Computed values

When a sheet of Mo2WSe3Te3 is calculated with PW91 (remark: doubtful), the ionization energy is 5.50 eV.
We ran MACE-MPA-0 (machine-learned potential) on Al3In2Ga3N8 (P-4) and found that its C44 is 134.2 GPa, its largest normal-mode wavenumber at the simulation cell's Brillouin-zone center is 744.5 cm-1, its ΔE_mix vs. P-4 In5Ga3N8 and P-4 Al5Ga3N8 is 32.18 meV atom⁻¹, its Poisson's ratio (Hill) is 0.270, its Vickers hardness (empirical model) is 14.03 GPa and its longitudinal acoustic velocity (polycrystalline average) is 7.411 km/s.
When a neutral Se vacancy (VSe) (next to 1 Cd and 3 Zn) in trigonal Cd4 S3 Se3 Zn2 (#156) (36 atoms per supercell) is calculated with PBE, the calculated maximum bandgap in the neighbourhood of the Fermi energy is 1.087 eV and the calculated highest occupied to lowest unoccupied eigenvalue gap is 1.087 eV.
When a slab cut parallel to the (100) plane of Ni1 Pd1 (around 13 Å thick, {111} surface in the parent cubic setting, substitutional Pt on the outermost Pd sites) is calculated with vdW-DF-C09, the electron work function is 5.37 eV.
When the (11-20) surface of BeZn2S2Se (P3m1) (7.5 Å film) is calculated with PW91, the conduction band minimum below the vacuum level is 3.33 eV.
We ran PBE on a neutral F vacancy (VF) in matlockite-type BaFCl (24-atom cell, chemical potentials of the pure elements) and found that its E_form is 6.23 eV.
When the (010) surface of TaVO4 (Cmmm) (13.5 Å film) is calculated with PBE, the electron work function is 4.80 eV.
We ran PBEsol on the (100) surface of Ru5Rh (C2/m) (6.5 Å film) and found that its electron work function is 5.30 eV.
We ran LDA on orthorhombic Se1 Ti1(001) surface (#62) (slab thickness = 9.4 Å) (remark: doubtful: it includes the strain energy of another functional's geometry) and found that its surface energy is 1.42 J/m^2.
When Mg3Sn (P63/mmc) is calculated with PBEsol, the average volume per atom is 22.1 Å³ per atom.
We ran PBE on monoclinic ordered GeS0.5Te0.5(010) surface (#8) (slab thickness = 17.9 Å) and found that its conduction band minimum below the vacuum level is 4.03 eV.
When orthorhombic Nb1 Ni3(100) surface (#59) (slab thickness = 8.4 Å) is calculated with r2SCAN+rVV10 (remark: doubtful: it includes the strain energy of another functional's geometry), the surface energy is 2.70 J/m^2.
When L12 FeNi3(111) surface (slab thickness = 4.0 Å) is calculated with SevenNet-l3i5 (machine-learned potential), the surface energy is 1.71 J/m^2.
We ran r2SCAN on the (110) surface of thortveitite-type Mg2As2O7 (C2/m) (5.1 Å film) (remark: doubtful: the cells may differ in a second way, such as a distortion that only some of them made, so their differences needn't come from the stated change) and found that its surface energy is 0.70 J/m^2.
We ran LDA on Mg3ZnGe2Si2N8 (P1) and found that its direction-averaged hole mass mh (harmonic mean) is 1.407 m_e and its ΔE_mix vs. P21 Zn2GeSiN4 and P21 Mg2GeSiN4 is -2.561 meV atom⁻¹.
When a (0001)-oriented surface of quartz (SiO2) (#152) (slab thickness = 7.3 Å) is calculated with PBEsol, the ionization energy is 8.50 eV. When SiO2 (amorphous) is measured, the ionisation energy is 9.4 eV.
When orthorhombic Cd1 Se2 Te2 Zn3 (#35) is calculated with r2SCAN, the calculated bandgap energy is 1.23 eV.
We ran HSE06@PBE on 4H-GaSe and found that its calculated minimum direct band gap is 1.688 eV. In experiments on GaSe (P63mc), the band gap is 3.0 eV (film, 2 layers, 77 K, scanning tunnelling spectroscopy).
When a 2D sheet of 3R-MoS2 (N = 2 layers) is calculated with LDA (remark: doubtful), the ionization energy is 5.33 eV. Measurements on MoS2 (2H monolayer, P63/mmc) find an ionisation energy of 6.02 eV (monolayer, UPS).
When a slab cut parallel to the (100) plane of Co4 Fe2 Ni1 (~10 Å thick, indexed on the ordered crystal's axes) is calculated with PBEsol, the density of states within about 0.2 eV of the Fermi energy is 1.093 states/eV per atom, the electron spin polarization in an energy window around EF is -66.02 % and the highest spin magnetic moment among all atomic sites is 2.641 Bohr magnetons.
When a 2D sheet of monoclinic As2 Se3 (#12) (N = 2 layers) is calculated with SCAN, the ionization energy is 5.41 eV.
We ran PET-OMat-S (machine-learned potential) on monoclinic Ga3 Hg2 In1 Se8 (#5) and found that its arithmetic mean of the Voigt and Reuss shear moduli is 16.99 GPa, its Hill-averaged Young's modulus is 42.73 GPa, its largest normal-mode wavenumber at the simulation cell's Brillouin-zone center is 239.8 cm-1, its ΔE_mix vs. I-4 HgIn2Se4 and I-4 HgGa2Se4 is 3.043 meV atom⁻¹, its Poisson's ratio (Hill) is 0.258 and its longitudinal acoustic velocity (polycrystalline average) is 3.020 km/s.
We ran PBE on rhombohedral Bi1 Na1 S1 Se1(11-20) surface (#160) (slab thickness = 8.2 Å) and found that its conduction band minimum below the vacuum level is 3.11 eV.
We ran PET-OMat-S (machine-learned potential) on a neutral Pd vacancy (VPd) in MnP-type PdSi (in the silicon-rich limit, using a cell of 32 atoms) and found that its E_form is 0.98 eV.
We ran PBEsol on monoclinic Al1 Co2 Cu1(001) surface (#15) (slab thickness = 6.2 Å) and found that its density of states within about 0.2 eV of the Fermi energy is 1.035 states/eV per atom, its electron spin polarization in an energy window around EF is -56.79 % and its highest spin magnetic moment among all atomic sites is 1.418 Bohr magnetons.
When a neutral O vacancy (Vac_O) (1-fold site) in tetragonal PbVO3 (30 atoms per supercell) is calculated with HSE06, the net spin magnetic moment per cell is 8 Bohr magnetons and the highest spin magnetic moment among all atomic sites is 1.779 Bohr magnetons.
We ran r2SCAN+rVV10 on orthorhombic O8 Pb1 Sn3(010) surface (#65) (slab thickness = 10.4 Å) and found that its conduction band minimum below the vacuum level is 6.84 eV.
We ran RPBE on HfTi2N3 (P-3m1) and found that its density of states within about 0.4 eV of the Fermi energy is 0.379 states/eV per atom.
When trigonal Se2 Sn3 Te1(11-20) surface (#164) (slab thickness = 6.5 Å) is calculated with revTPSS (remark: doubtful: it includes the strain energy of another functional's geometry), the surface energy is 0.47 J/m^2.
When rhombohedral Al5 As1 In1 P5 (#146) is calculated with PET-OMAD-S (machine-learned potential), the bulk modulus B0 is 77 GPa.
We ran PBE on monoclinic Ni5 Pd1 (#12) and found that its net magnetic moment μ is 0.59 Bohr magnetons per atom.
When a Se substitutional on S (SeS) (site 4 of 4) in orthorhombic Mo2 Nb1 S8 W1 (#25) (substitution level 1/16) is calculated with SevenNet-0 (machine-learned potential) (remark: doubtful: it includes the strain energy of another functional's geometry), the ΔE_sub is 0.31 eV.